crystal, symmetry, system, method, result, experiment
rhombohedral ordered In0.2Ga0.8P0.8Sb0.2, R3m, under uniaxial strain of +1% in the [0001] direction, DFT (PBEsol), a-axis lattice constant 3.994 Å; unit-cell edge length c 49.67 Å; density ρ 4.641 g/cm³; nearest-neighbor distance averaged over all atoms 2.406 Å; shortest center-to-vertex distance in the In coordination polyhedron 2.500 Å; maximum first-shell In–neighbour separation r_max 2.555 Å, -
rhombohedral CuMgSe2, R3m, under uniaxial strain of -2% in the [0001] direction, DFT (PBEsol), a-axis lattice constant 4.014 Å; unit-cell edge length c 19.52 Å; density ρ 4.496 g/cm³; nearest-neighbor distance averaged over all atoms 2.416 Å; shortest center-to-vertex distance in the Cu coordination polyhedron 2.382 Å; maximum first-shell Cu–neighbour separation r_max 2.393 Å, -
rhombohedral ordered Sc0.5In0.5N, R-3m, +1% biaxial strain parallel to (0001), DFT (PBEsol), a-axis lattice constant 3.266 Å; unit-cell edge length c 31.21 Å; density ρ 6.488 g/cm³; nearest-neighbor distance averaged over all atoms 2.277 Å; shortest center-to-vertex distance in the N coordination polyhedron 2.245 Å; maximum first-shell N–neighbour separation r_max 2.323 Å, -
orthorhombic AgAl, Pmmn, -, DFT (PBE), a-axis lattice constant 3.090 Å; cell parameter along the b axis 3.943 Å; unit-cell edge length c 5.532 Å; density ρ 6.646 g/cm³; nearest-neighbor distance averaged over all atoms 2.722 Å, -
orthorhombic Cr3Mn3Ag4O12, F222, -, PBE+U, a-axis lattice constant 6.068 Å; cell parameter along the b axis 9.703 Å; unit-cell edge length c 18.05 Å, -
CsCl-type LiHg, Pm-3m, -, DFT (PBEsol), a-axis lattice constant 3.273 Å; density ρ 9.825 g/cm³; nearest-neighbor distance averaged over all atoms 2.835 Å; shortest center-to-vertex distance in the Li coordination polyhedron 2.835 Å; maximum first-shell Li–neighbour separation r_max 2.835 Å, "a = 3.294 Å (CsCl type (B2), at 50.9 at.% Li)"
monoclinic calcium orthosilicate, P21/c, under uniaxial strain of -4.5% in the [100] direction, DFT (PBEsol), a-axis lattice constant 5.455 Å; cell parameter along the b axis 8.323 Å; unit-cell edge length c 9.189 Å; density ρ 3.098 g/cm³; nearest-neighbor distance averaged over all atoms 1.818 Å; shortest center-to-vertex distance in the Ca coordination polyhedron 2.266 Å, "Ca2SiO4 (P21/c): a = 5.505, b = 6.752 Å (synchrotron powder XRD, on the paper's own axes); unstrained Ca2SiO4 (form I, monoclinic, P21/c): density 3.27 g/cm³"
Ta2O5, Pmmn, -0.75% uniaxial strain along [001], DFT (PBEsol), a-axis lattice constant 3.849 Å; cell parameter along the b axis 13.02 Å; unit-cell edge length c 3.838 Å; density ρ 7.631 g/cm³; nearest-neighbor distance averaged over all atoms 1.933 Å; shortest center-to-vertex distance in the Ta coordination polyhedron 1.904 Å, unstrained Ta2O5 (α (tetragonal)): density 8.37 g/cm³ (296 K)